Formula	Symmetry	System	Theory	Result	measured
B₂Nb₂SO₇	Cm, #8	biaxially strained by -2% in the (010) plane	PBE0@PBE	calculated minimum direct band gap 3.202 eV	-
rock-salt PbSe	Fm-3m	-	PW91	calculated energy gap 0.4 eV	band gap = 0.26 eV (295 K, optical absorption edge)